| Compound | Symmetry | Case | Functional | Result | measured |
|---|---|---|---|---|---|
| AuPt2Sb4YZr2 | Cc | - | HSEsol | atomic volume 21.3 Å^3/atom | - |
| LaTe3S | P4/nmm | - | r2SCAN+rVV10 | plasma frequency spread Δωp (max − min) 7.61 eV | - |
| Sr8Ni7H24 (strontium nickel hydride) | P-3m1 | - | r²SCAN | ΔHf -0.46 eV per atom | - |
| Al20P15Si4 | I-4m2 | - | r²SCAN | modulus of elasticity in shear 44 GPa; E-modulus 112 GPa | - |
| BN | Amm2 | - | r²SCAN | net spin moment 0.00 Bohr magnetons per atom | - |
| In2SnTa2O6 | Cmcm | - | r2SCAN+rVV10 | net spin moment 0.00 Bohr magnetons per atom | - |
| As2Te3 | C2/m | - | HSE06+D3 | atomic volume 26.6 Å^3/atom | volume = 28.35 Å³/atom (300 K, diffraction) |
| Cs3VTe4 (cesium vanadium telluride) | Cmc2_1 | - | r2SCAN+rVV10 | D_calc 4.37 g/cm^3; ΔE vs. competing phases 53 meV per atom; energy of cohesion 3.10 eV per atom | - |
| O5SiV2 | P-1 | - | HSE | calculated minimum direct band gap 3.04 eV | - |
| Ti4Ir3 intermetallic | I4/mmm | - | r²SCAN | root mean square Fermi velocity 3.00 10⁵ m/s; intraband plasma frequency for a-axis polarisation 3.54 eV; Drude plasma frequency for E ∥ b 3.54 eV; plasma frequency ωp along c 2.62 eV | - |
| LiCaVO4 | I-4 | - | r²SCAN | D_calc 3.14 g/cm^3; energy of cohesion 5.65 eV per atom | - |
| TiPdPb intermetallic | F-43m | temperature: 600, bands: hse06, carriers: electrons, doping: 19 | AMSET without the carriers' screening of phonons (r2SCAN's bands fitted to HSE06's, with spin-orbit coupling) | n-type Seebeck coefficient S (10¹⁹ cm⁻³, 600 K, AMSET) -464 uV/K; n-type PF_max at 600 K calculated with AMSET 73.1 μW/(cm K²); maximum n-type power factor along the best axis at 600 K (AMSET) 73.1 μW/(cm K²); ratio of the maximum n-type power factor along the best axis to the worst-axis power factor at the same carrier concentration (AMSET, 600 K) 1.0; peak n-type ZT at 600 K with an assumed lattice thermal conductivity 1.84 | - |
| Ga2SnTe (gallium tin telluride) | I-42d | (110)-oriented surface | r2SCAN+rVV10 | surface energy σ 0.61 J/m² | - |
| fluorite-type barium dibromide | - | - | r2SCAN, without spin-orbit coupling, over all directions | CBM effective mass 0.65 mₑ | - |
| magnesium potassium phosphate (KMgPO4) | P2_1 | (001)-oriented surface | r²SCAN | IP 5.90 eV | - |
| ZrTi intermetallic | Amm2 | - | r²SCAN | D_calc 5.66 g/cm^3; ΔE vs. competing phases 45 meV per atom; energy of cohesion 5.14 eV per atom; total DOS at the Fermi energy 0.82 per eV per atom | - |